At the HSE06 level, orthorhombic HgLu2F8 (space group Ama2, no. 40) shows a magnetic moment of 0.00 μB per atom.

According to r2SCAN+rVV10, orthorhombic VRb3Cl5 (space group Cmcm, no. 63) has a magnetic moment of 0.00 μB per atom.

At the PBE level, Y3Ni3AsP2 (space group P-62m) shows a magnetic moment of 0.00 μB per atom.

At the r²SCAN level, Ti4MoAl4 (space group P2/m) shows a magnetic moment of 0.00 μB per atom.

At the r2SCAN+rVV10 level, trigonal TiP2O6 (space group P-31c, no. 163) shows a magnetic moment of 0.00 μB per atom.

According to r²SCAN, monoclinic YLa4S4Cl (space group C2/m, no. 12) has a magnetic moment of 0.00 μB per atom.

At the r2SCAN+rVV10 level, tetragonal Bi3O3SF (space group P4/nmm, no. 129) shows a magnetic moment of 0.00 μB per atom.

According to r2SCAN+U, rhombohedral Rb2Mn2Te3O9 (space group R3m, no. 160) has a magnetic moment of 0.00 μB per atom.

According to r2SCAN+U, monoclinic U3O8 (triuranium octoxide) (space group C2/m, no. 12) has a magnetic moment of 0.00 μB per atom.

According to r²SCAN, hexagonal Pb3Lu5 (space group P63/mcm, no. 193) has a magnetic moment of 0.00 μB per atom.

At the HSE06 level, Ar2LaInF6 (space group Fm-3m) shows a magnetic moment of 0.00 μB per atom.

At the r2SCAN+U level, K3CoO3Br (space group P63/m) (remark: the magnetic order is undecided) shows a magnetic moment of 0.12 μB per atom.

At the r²SCAN level, orthorhombic CoThB4 (space group Cmmm, no. 65) shows a magnetic moment of 0.00 μB per atom.

At the PBE level, orthorhombic NaGaH4 (sodium gallium hydride) (space group Cmcm, no. 63) shows a magnetic moment of 0.00 μB per atom.

At the PBE level, Fe2MnSi (space group Fm-3m) shows a magnetic moment of 0.00 μB per atom. When Fe2MnSi (Fm-3m) is measured, the saturation moment per atom is 0.4625 μB (2 K, spontaneous magnetization).

At the PBE level, cubic MnMo (space group Pm-3m, no. 221) shows a magnetic moment of 0.00 μB per atom.

At the PBE level, Zr8Fe3Sb (space group P422) shows a magnetic moment of 0.00 μB per atom.

According to r²SCAN, hexagonal BiAuLi2 (space group P63/mmc, no. 194) has a magnetic moment of 0.00 μB per atom.

At the HSEsol level, orthorhombic InKTe (space group Cmcm, no. 63) shows a magnetic moment of 0.00 μB per atom.

At the r2SCAN+rVV10 level, orthorhombic Gd2LiRbS4 (space group Cmcm, no. 63) shows a magnetic moment of 0.00 μB per atom.

According to r²SCAN, cubic Ga4Pt4Ca3 (space group I-43m, no. 217) has a magnetic moment of 0.00 μB per atom.

According to r2SCAN+rVV10, orthorhombic BaB2Se4 (space group Cccm, no. 66) has a magnetic moment of 0.00 μB per atom.

According to r²SCAN, monoclinic C2N4S2 (space group C2/m, no. 12) has a magnetic moment of 0.00 μB per atom.

At the r2SCAN+U level, monoclinic UCdSr2O6 (space group P21/c, no. 14) shows a magnetic moment of 0.00 μB per atom.

According to r2SCAN+rVV10, orthorhombic Mn2O3 (manganese(III) oxide) (space group Pbcn, no. 60) has a magnetic moment of 0.00 μB per atom.

According to PBE, hexagonal ZnMoO4 (zinc molybdate) (space group P63mc, no. 186) has a magnetic moment of 0.00 μB per atom.

According to r2SCAN+D3, orthorhombic AlY3C3 (space group Pmma, no. 51) has a magnetic moment of 0.00 μB per atom.

According to r2SCAN+rVV10, half-Heusler HfPtPb (space group F-43m) has a magnetic moment of 0.00 μB per atom.

According to PBE, monoclinic GaCsTe2 (space group C2/c, no. 15) has a magnetic moment of 0.00 μB per atom.

At the r²SCAN level, monoclinic IrFeV4Si2 (space group Pm, no. 6) shows a magnetic moment of 0.18 μB per atom.

According to r²SCAN, Li6Ge2O7 (space group C2/c) has a magnetic moment of 0.00 μB per atom.

According to r²SCAN, orthorhombic ScGe (scandium monogermanide) (space group Cmcm, no. 63) has a magnetic moment of 0.00 μB per atom.